Computed values

Q: What does HSE06 hybrid DFT give for ordered ZnTe0.875S0.125 (F-43m, #216)?
A: The computed band gap Eg is 1.68 eV.

Q: What does r2SCAN meta-GGA give for α-Hf2O(PO4)2 (C2/m, #12)?
A: The E_f is -3.12 eV atom⁻¹.

Task: estimate the r2SCAN+rVV10 result for Ag6(TeO6)(O2) (P-1, #2).
Answer: modulus of rigidity 27 GPa and Young's modulus 70 GPa

Q: What does Meep, on r2SCAN+rVV10 with the gap of HSE06 give for Bi2MgTe4 (R-3m)?
A: The polarization extinction ratio (PER) of the wire grid at 193 nm is 12.7 dB and the wire grid polarizer transmission (193 nm) is 24 %.

Q: What does r2SCAN+U, with HSE06's ε∞ give for BaV4O9 (P2/c)?
A: The maximum phonon frequency ω_max at Γ (with NAC) is 1014 cm-1 and the largest principal refractive index is 2.26.

Q: What does r2SCAN meta-GGA give for the (211) surface of Nb4V2Si5 (Ibam)?
A: The γ_surf is 2.42 J/m2.

Q: What does optB86b-vdW give for Bi2Te3 (C2/m, #12)?
A: The total magnetic moment per atom is 0.00 μ_B/atom.

Task: estimate the Boltzmann equation in the hybrid HSE06, with Ca's mass set to 87.6 result for scheelite-type CaMoO4 (I41/a) (temperature: 300, mass of: Ca, mass: 87.6).
Answer: average κL at 300 K (HSE06 BTE, one element's mass modified) 2.86 W m-1 K-1, largest eigenvalue of the κl tensor at 300 K (Peierls–Boltzmann equation, HSE06, mass of one species rescaled) 2.96 W m-1 K-1, HSE06 Boltzmann-transport lattice thermal conductivity κl along the poorest-conducting direction at 300 K after mass substitution on one element 2.64 W m-1 K-1, κL,max/κL,min at 300 K (HSE06 phonon BTE, mass of one element altered) 1.12, isotopically pure κ_lat at 300 K (orientational average, phonon BTE, HSE06, mass substitution on one element) 2.89 W m-1 K-1 and mean relative phonon linewidth at 300 K (BTE, HSE06, one element's mass changed) 2.64 %

Task: estimate the r2SCAN+rVV10 result for Pb3Sb8 (R-3m).
Answer: volume 31.4 Å³ per atom

Task: estimate the PBE0 result for CaNb2O4 (Pbcm, #57).
Answer: low-frequency dielectric constant 11.3

Task: estimate the r2SCAN meta-GGA result for a (2-1-13)-oriented surface of Nb3Mo3SnGe (R3, #146).
Answer: γ_surf 2.41 J/m2

Task: estimate the Boltzmann equation in r2SCAN result for rhombohedral LaAlO3.
Answer: relative coherence contribution to the lattice thermal conductivity at 300 K (BTE, r2SCAN) 8.00 %, ratio of largest to smallest principal lattice thermal conductivity at 300 K from the phonon Boltzmann equation at the r²SCAN level 1.25, lowest principal lattice thermal conductivity at 300 K from the phonon Boltzmann equation with r2SCAN force constants 9.01 W m-1 K-1, average phonon broadening relative to mode frequency at 300 K from the BTE with the r2SCAN functional 2.10 % and orientationally averaged κ_lat at 300 K from r2SCAN 9.76 W m-1 K-1
In experiments on LaAlO3 (R-3c), the thermal conductivity is 9 W/(m K) (295 K).

Q: What does r2SCAN meta-GGA give for the (12-1) surface of Ca2FeTaO6 (P21/m)?
A: The γ_surf is 1.12 J/m2.

Q: What does r2SCAN+rVV10 give for NaIn2As2 (C2/m)?
A: The incompressibility is 35 GPa.

Task: estimate the r2SCAN meta-GGA result for La3Ni2Ga3 (Cmcm, #63).
Answer: mean imaginary relative permittivity ε″ due to interband transitions in the 800–2500 nm range 40.8, average C_abs/V of a small sphere in water (λ = 700–1350 nm) 5.6 μm² per μm³ and average C_abs/V of a small sphere in water (λ = 400–700 nm) 17.8 μm² per μm³

Task: estimate the r2SCAN meta-GGA result for a (001)-oriented surface of CuInSnSe4 (Imma, #74).
Answer: γ_surf 0.29 J/m2